Task: estimate the DFT (PBEsol) result for a thin (100)-oriented layer of In$_3$PAsSb (film thickness ca. 9 Å, Miller indices {100} in the underlying tetragonal lattice, Bi substitution at the outermost As positions).
Answer: calculated band gap 0.19 eV

Task: estimate the DFT (PBEsol) result for the (11$\bar{2}$0) surface plane of delafossite PdCoO$_2$ [No. 166] (slab thickness = 7.2 Å).
Answer: density of states within about 0.2 eV of the Fermi level 0.603 states/eV per atom

Q: What does DFT (PBEsol) give for MnCoAlSi [No. 216]?
A: The mean Fermi velocity is 3.161 10⁵ m/s.

Q: What does rSCAN give for a 2D slab of ZrSn$_2$Se$_5$S (remark: doubtful: it includes the strain energy of another functional's geometry)?
A: The energy of mixing from ZrSn2S6 and ZrSn2Se6 as such sheets is -10.04 meV/atom.

Measurements on undoped GaSe (R3m) find a band gap of 2.1 eV (Photoluminescence).
Q: What does PBE+D3(BJ) give for a neutral Se-on-Ga antisite (site 1 of 2) in gamma-GaSe [R3m] (under +2% of biaxial strain in the (0001) plane, 28-atom cell)?
A: The calculated widest gap near the Fermi level is 0.490 eV and the calculated gap between filled and empty levels is 0.000 eV.

As measured, bulk Re (phase not stated) has a band gap of 0 eV (a metal, no gap).
Task: estimate the DFT (PBEsol) result for the (10$\bar{1}$1) surface plane of Re [No. 194] (slab thickness = 8.7 Å).
Answer: calculated band gap 0.00 eV

Task: estimate the DFT (PBEsol) result for D023 HfAl$_3$.
Answer: density of states within about 0.2 eV of the Fermi level 0.293 states/eV per atom

Task: estimate the DFT (PBEsol) result for a Ge substitutional on Ga (site 3 of 4) in Ga$_4$SbAs$_3$ [No. 156] (1 of 16 replaced) (remark: doubtful).
Answer: net spin moment of the cell 0.145 μB and largest spin moment on one atom 0.013 μB

Q: What does DFT (PBE) give for LiFe2ZnAs2 [Pmma]?
A: The density of states within about 0.4 eV of the Fermi level is 0.582 states/eV per atom.

Task: estimate the DFT (PBE) result for Pb3SSeTe [Imm2].
Answer: hole mass (harmonic mean over directions) 0.130 m_e

Task: estimate the HSE06@PBE result for InGa$_2$N$_3$ [No. 8].
Answer: calculated band gap 1.76 eV

Task: estimate the DFT (PBE) result for the (110) surface plane of ScYN$_2$ [No. 123] (slab thickness = 9.4 Å) (remark: doubtful: it includes the strain energy of another functional's geometry).
Answer: surface energy 0.86 J/m²

Q: What does SevenNet-l3i5 (machine-learned potential) give for HfTi$_2$N$_3$ [No. 164]?
A: The elastic constant C44 is 149.4 GPa and the Poisson's ratio (Hill average) is 0.291.

Measurements on AlN (phase not stated) find an electron affinity of 1.9 eV (clean surface, approximate).
Task: estimate the DFT (PBEsol) result for the (001) surface plane of AlN [No. 225] (slab thickness = 8.1 Å).
Answer: electron affinity 1.51 eV

Q: What does r2SCAN+rVV10 give for the (100) surface plane of Mg$_5$S$_4$Te [No. 119] (slab thickness = 4.1 Å)?
A: The electron affinity is 2.97 eV.

Q: What does rev-vdW-DF2 give for WSnSe4 [P-6m2]?
A: The lattice constant a is 3.518 Å and the lattice constant c is 12.96 Å.

In experiments on TaSi2 (P6222), the formation enthalpy is -119.2 kJ/mol (298 K).
Q: What does DFT (PBEsol) give for C40 TaSi2 [P6222]?
A: The energy of formation is -0.58 eV per atom.

Q: What does DFT-LDA give for the neutral N vacancy in ScN [No. 225] (32-atom supercell)?
A: The density of states within about 0.4 eV of the Fermi level is 0.157 states/eV per atom.

Task: estimate the r2SCAN meta-GGA result for a Si substitutional on Bi in Bi$_2$Ti$_4$O$_{11}$ [No. 12] (1 of 4 replaced) (remark: doubtful: it includes the strain energy of another functional's geometry).
Answer: substitution energy -0.81 eV

When CuO (tenorite, C2/c) is measured, the density is 6.509 g/cm³ (X-ray).
Q: What does DFT (PBEsol) give for CuO [P42/mmc]?
A: The lattice constant a is 2.897 Å, the lattice constant c is 5.101 Å, the density is 6.173 g/cm³, the mean distance to the nearest neighbour is 1.930 Å and the shortest distance between two atoms is 1.930 Å.

Q: What does SevenNet-0 (machine-learned potential) give for Th$_4$O$_4$SeS$_3$ [No. 107]?
A: The transverse speed of sound in a polycrystal is 2.402 km/s and the elastic Debye temperature is 303.3 K.

Task: estimate the DFT-LDA result for a 2D slab of SnPt$_2$S$_3$Se$_3$ [No. 8] (number of layers: 1).
Answer: energy of formation -0.40 eV per atom

Task: estimate the DFT (PBEsol) result for N substituting for O (site 3 of 5) in NbVO5 [Cc] (3.33% N).
Answer: lattice constant a 12.36 Å, lattice constant b 4.781 Å, lattice constant c 5.486 Å, mean distance from the doped site to its nearest neighbour 1.802 Å and change in volume per atom 0.315 %

Q: What does DFT (PBE) give for NbPt2Al3 [Pmc21]?
A: The bulk modulus is 160 GPa.

Task: estimate the WC result for the (10$\bar{1}$0) surface plane of Mg$_2$ZnO$_3$ [No. 164] (slab thickness = 7.7 Å).
Answer: work function 3.87 eV

Q: What does PBE+D3(BJ) give for fcc Ag?
A: The density of states within about 0.4 eV of the Fermi level is 0.293 states/eV per atom.

Q: What does DFT (PBE) give for NaLiC2 [Imm2]?
A: The energy of mixing from LiC and NaC in the Immm structure is 62.76 meV/atom.

Q: What does DFT (PBEsol) give for a 2D sheet of GeBiSbTe4 (remark: doubtful)?
A: The ionization potential is 4.58 eV.

Task: estimate the MACE-MPA-0+D3(BJ) (machine-learned potential) result for ilmenite-type ZnSnO$_3$.
Answer: energy of formation -1.75 eV per atom

Task: estimate the WC result for the (11$\bar{2}$0) surface plane of SnSi$_3$ [No. 160] (film thickness: 8.1 Å, termination: H).
Answer: electron affinity 3.50 eV

Task: estimate the r2SCAN meta-GGA result for Ta$_2$W$_4$CN$_5$ [No. 8].
Answer: energy of formation -0.54 eV per atom

Task: estimate the DFT-LDA result for TiCoNiSi$_6$ [No. 107].
Answer: elastic constant C33 245.9 GPa and elastic constant C44 115.8 GPa